Calculated properties

formula  space group  case  functional  remark  result  observed
GePO₃F  P2₁/c  -  r2SCAN+rVV10  -  mean on-site force constant Φ_ii of Ge 196 N/m; mean on-site force constant Φ_ii of P 1042 N/m; mean on-site force constant Φ_ii of O 356 N/m; mean on-site force constant Φ_ii of F 242 N/m  -
Co₄Nb₂O₉  P3̄c1  -  r2SCAN+U  -  magnetic moment per atom 0.00 μ_B/atom  -
SnP  I4mm  -  PBEsol + spin-orbit coupling  -  ω_p (E ∥ a) 8.8 eV; Drude plasma energy ħω_p in the c direction 3.6 eV  -
Y₄Al₄O₁₁  Pm  -  r²SCAN  -  max. polar LO freq. 750 cm⁻¹  -
LiN₃  C2/m  -  r²SCAN  -  pressure coefficient dω/dp of the highest optical phonon 8.3 cm-1/GPa; Gruneisen parameter of the highest phonon mode 0.13; lowest mode gamma of vibrations at 50 cm-1 or higher -0.07; bulk modulus (K) 35 GPa  bulk modulus 19.1 GPa (equation of state)
SrFe₃O(PO₄)₃  P2₁/m  -  r2SCAN+U  -  RMS atomic displacement (P, a axis, 298 K) 0.085 angstrom; u_rms(P) along b at 298 K 0.065 angstrom; square root of the c-axis mean-square displacement (MSD) of P at 298 K 0.069 angstrom; RMS atomic displacement (O, a axis, 298 K) 0.109 angstrom; u_rms(O) along b at 298 K 0.096 angstrom; square root of the c-axis mean-square displacement (MSD) of O at 298 K 0.096 angstrom  -
ZnSnSbP  Cc  p-type carriers  r2SCAN + spin-orbit coupling  The undoped crystal's own electrons and holes change the coefficient by 10 μV/K or more up to 10¹⁸ per cm³ at 600 K and up to 10¹⁹ at 900 K, and the second set's often at heavier doping and lower temperature too. Those values hang on the gap, and on giving electrons and holes the same relaxation time. r2SCAN usually makes a gap too narrow. HSE06 gives these bands a gap of 0.91 eV  largest ratio of power factor to scattering time at 300 K with a thermopower of at least 100 μV/K in magnitude 4.0 ×10¹⁰ W/(m K² s); largest ratio of power factor to scattering time at 600 K with a thermopower of at least 100 μV/K in magnitude 19 ×10¹⁰ W/(m K² s); largest ratio of power factor to scattering time at 900 K with a thermopower of at least 100 μV/K in magnitude 44 ×10¹⁰ W/(m K² s)  -
Sr₂BiInO₆  P2₁/c  conduction-band electrons  r2SCAN + spin-orbit coupling  -  Seebeck coefficient (1e+18 cm⁻³ doping, 300 K) -411 μV/K; Seebeck coefficient (1e+19 cm⁻³ doping, 300 K) -219 μV/K; Seebeck coefficient (1e+20 cm⁻³ doping, 300 K) -73 μV/K  -
AgHfO(AsO₄)  C2/c  -  r²SCAN  -  E_hull 22 meV per atom; cohesive energy 5.34 eV atom⁻¹; crystal density 6.63 g/cm3; heat of formation with spin-orbit effects included -2.052 eV atom⁻¹  -
V₂MoO₈  Cmm2  conduction-band electrons  r2SCAN + spin-orbit coupling  The undoped crystal's own electrons and holes change the coefficient by 10 μV/K or more up to 10¹⁸ per cm³ at 900 K, and the second set's often at heavier doping and lower temperature too. Those values hang on the gap, and on giving electrons and holes the same relaxation time. r2SCAN usually makes a gap too narrow. HSE06 gives these bands a gap of 2.12 eV  Seebeck coefficient (1e+18 cm⁻³ doping, 300 K) -566 μV/K; Seebeck coefficient (1e+19 cm⁻³ doping, 300 K) -369 μV/K; Seebeck coefficient (1e+20 cm⁻³ doping, 300 K) -189 μV/K; Seebeck coefficient (1e+21 cm⁻³ doping, 300 K) -73 μV/K  -
LuBiO₃  R3c  -  r²SCAN  -  spontaneous polarisation 111 μC/cm²; switching energy barrier ΔE (upper limit) 124 meV per atom; upper bound on the polar well depth 124 meV per atom; upper bound on the ideal switching field 17.2 MV/cm; energy of the nonpolar reference structure relative to the polar phase 124 meV per atom  -
ordered Ba₀.₅Sr₀.₅As  P6̄2m  -  r2SCAN + spin-orbit coupling  The undoped crystal's own electrons and holes change the coefficient by 10 μV/K or more up to 10¹⁸ per cm³ at 600 K and up to 10¹⁹ at 900 K, and the second set's often at heavier doping and lower temperature too. Those values, of which some even have their sign reversed, hang on the gap, and on giving electrons and holes the same relaxation time. r2SCAN usually makes a gap too narrow. HSE06 gives these bands a gap of 0.82 eV  σ_a/τ (undoped, 300 K) 3.4e-05 ×10¹⁸ per Ω m s; σ_a/τ (undoped, 600 K) 0.013 ×10¹⁸ per Ω m s; σ_a/τ (undoped, 900 K) 0.12 ×10¹⁸ per Ω m s; relaxation-time-normalized electrical conductivity of the undoped crystal parallel to the c axis at 300 K 0.00018 ×10¹⁸ per Ω m s; relaxation-time-normalized electrical conductivity of the undoped crystal parallel to the c axis at 600 K 0.091 ×10¹⁸ per Ω m s; relaxation-time-normalized electrical conductivity of the undoped crystal parallel to the c axis at 900 K 1.1 ×10¹⁸ per Ω m s  -